Calculated properties

r2SCAN+SOC run on LaRuGe (space group P4/nmm, No. 129), (100) face, t_film = 4.3 Å (remark: doubtful: it includes the strain energy of another functional's geometry) finished: surface energy = 1.21 J m-2
MACE-MPA-0 (machine-learned potential) run on LaRuNiGa2 (space group P4/nmm), (100) surface, 8.7 Å film finished: surface energy = 1.21 J m-2
MVS run on Y2Pt2In3 (space group C2/m, No. 12), (100) face, t_film = 9.5 Å finished: vacuum work function = 3.77 eV
TM run on La2Pd4AuSb3 (space group C222, No. 21), substitutional Li impurity at the Pd site (site 2 of 3), site fraction 1/12 finished: average DOS within approximately ±0.4 eV of the Fermi level = 0.424 states/eV per atom
PBEsol run on CaCu2O2 (space group I41/amd) finished: ΔHf = -1.39 eV atom⁻¹
HSE06 run on Ca4Cd3Ag (space group Im-3m, No. 229) finished: average DOS within approximately ±0.4 eV of the Fermi level = 0.614 states/eV per atom, Hill-averaged shear modulus GH = 17.86 GPa, Hill-averaged Young's modulus = 45.14 GPa, maximum zone-centre vibrational frequency of the computational cell = 184.1 1/cm, mixing energy relative to CaAg and CaCd in the Pm-3m structure = 14.51 meV/atom, νH = 0.264
r2SCAN+SOC run on MgLaSn (space group P4/nmm, No. 129), (100) face, t_film = 9.2 Å finished: average DOS within approximately ±0.2 eV of the Fermi level = 0.739 states/eV per atom
PBEsol run on Ba2AuCu (space group R3m, No. 160) finished: average DOS within approximately ±0.2 eV of the Fermi level = 0.669 states/eV per atom, average Fermi velocity = 3.529 10⁵ m/s, Hill-averaged shear modulus GH = 8.26 GPa, Hill-averaged Young's modulus = 21.71 GPa, elastic stiffness coefficient c11 = 47.72 GPa, elastic stiffness coefficient c12 = 21.96 GPa
vdW-DF3-opt2 run on Zr2TiSe6 (space group P-31m, No. 162), nanosheet, 1 ML finished: ΔHf = -1.19 eV atom⁻¹
PBEsol+DMFT run on TiPtAl2 (space group P4/mmm, No. 123) finished: maximum PM-phase persistent d-shell moment = 0.162 μ_B, highest instantaneous on-site magnetic moment of the d electrons = 1.629 μ_B, quasi-particle mass in units of the bare band mass = 1.134
r2SCAN+rVV10 run on MnNiN2 (space group I-42d), Cu substituting for Ni, 1 in 8 finished: average DOS within approximately ±0.4 eV of the Fermi level = 0.669 states/eV per atom
HSE06 run on Co2Si3, (0001)-oriented film, thickness ~9 Å, Ge replacing the outermost Si atoms finished: vacuum work function = 4.81 eV
r²SCAN run on YLuSc2O6 (space group R3) finished: length of lattice vector a = 5.523 angstrom, unit-cell edge length c = 14.41 angstrom
r²SCAN run on LaScCuNi3 (space group P3m1) finished: ΔHf = -0.27 eV atom⁻¹
PBEsol run on NaCl-type mercuric telluride finished: volume = 27.0 Å3/atom [experimental value: HgTe (F-43m): volume 34.01 Å³/atom (diffraction)]
r2SCAN+rVV10 run on Hf2NbAl (space group P4/mmm, No. 123) finished: average DOS within approximately ±0.4 eV of the Fermi level = 0.968 states/eV per atom